Calculated properties

Task: estimate the PBEsol+D3(BJ) result for a 2D sheet of trigonal ordered GaTe<sub>0.5</sub>Se<sub>0.5</sub> (space group P3m1, #156) (3 ML) (remark: doubtful).
Answer: IP 4.4 eV

Task: estimate the PET-OMAD-S (machine-learned potential) result for PbSi2Ge3 (space group I-4m2).
Answer: atomic volume 24 Å^3/atom

Q: What does r2SCAN+SOC give for trigonal intermetallic Rb<sub>2</sub>LiAu<sub>3</sub> (space group P-3m1, #164)?
A: The atomic volume is 32 Å^3/atom.

Experiment gives bulk WMoSe4 (alloy, P63/mmc) a smallest direct gap of 1.6 eV (80 K, reflectance).
Task: estimate the HSE06@PBE result for a sheet of WMoSe4 (space group Pmma) (1 layer).
Answer: theoretical lowest direct bandgap 1.903 eV

Q: What does DFT (LDA) give for the cubic intermetallic CoFe (110) surface (space group Pm-3m, #221) (8.0-Å-thick slab)?
A: The mean density of states in a window of roughly ±0.2 eV centred on E<sub>F</sub> is 0.750 states/eV per atom, the spin polarization around the Fermi energy is -53.53 % and the largest local spin magnetic moment μ<sub>spin</sub> is 2.809 μ_B.

Q: What does PW91 give for a gallium substitutional in BC8 carbon (1 of 32 replaced)?
A: The total spin moment m<sub>s</sub> of the cell is 0.954 μ_B and the largest local spin magnetic moment μ<sub>spin</sub> is 0.186 μ_B.

Q: What does DFT-PBE give for a (10-11) slab of trigonal barium magnesium antimonide (BaMg<sub>2</sub>Sb<sub>2</sub>) (space group P-3m1, #164) (11.2-Å-thick slab)?
A: The γ<sub>surf</sub> is 0.6 J/m2.

Q: What does DFT-PBEsol give for the (100) surface of PbGeSSe (space group Pmn21) (4.1 Å film)?
A: The electron affinity χ is 3.7 eV.

Q: What does DFT-PBEsol give for N substituting for O (3-fold site) in M'-YTaO4 (space group P2/c) (1 in 16)?
A: The cell parameter a is 5.113 angstrom, the b-axis lattice constant is 5.437 angstrom, the c is 5.294 angstrom, the d<sub>avg</sub> (doped site to nearest atom) is 1.932 angstrom and the relative change in mean atomic volume is 0.669 %.

Q: What does DFT-r2SCAN give for orthorhombic BiO<sub>4</sub>Sc<sub>3</sub>Se<sub>2</sub> (space group Amm2, #38) (remark: doubtful: it includes the strain energy of another functional's geometry)?
A: The E<sub>f</sub> is -2.6 eV/atom.

Task: estimate the SevenNet-l3i5 (machine-learned potential) result for the γ-titanium aluminide (110) surface (space group P4/mmm, #123) (8.0-Å-thick slab).
Answer: γ<sub>surf</sub> 1.5 J/m2

Q: What does PBE+D3(BJ) give for monoclinic As<sub>3</sub>BiSb<sub>4</sub>Se<sub>6</sub>Te<sub>6</sub> (space group Pm, #6)?
A: The mixing enthalpy with respect to Cm Bi<sub>2</sub>Sb<sub>2</sub>Se<sub>3</sub>Te<sub>3</sub> and Cm As<sub>2</sub>Sb<sub>2</sub>Se<sub>3</sub>Te<sub>3</sub> is 13.56 meV atom⁻¹.

Q: What does DFT-PBE give for Li6VBr7Cl (space group I4mm)?
A: The largest local spin magnetic moment μ<sub>spin</sub> is 2.552 μ_B.

As measured, Na3PS4 (P-421c) has a band gap of 4.05 eV (powder, UV-vis diffuse reflectance).
Task: estimate the PBE0@PBE result for c-sodium thiophosphate.
Answer: theoretical energy band gap 4.1 eV

Q: What does DFT-PBEsol give for the rhombohedral ordered Cd<sub>0.5</sub>Zn<sub>0.5</sub>S (11-20) surface (space group R3m, #160) (5.9-Å-thick slab)?
A: The IP is 5.9 eV.

Q: What does DFT-PBEsol give for the monoclinic ordered Mg<sub>0.25</sub>Zn<sub>0.75</sub>O (010) surface (space group Cm, #8) (4.9-Å-thick slab)?
A: The electron affinity χ is 4.0 eV.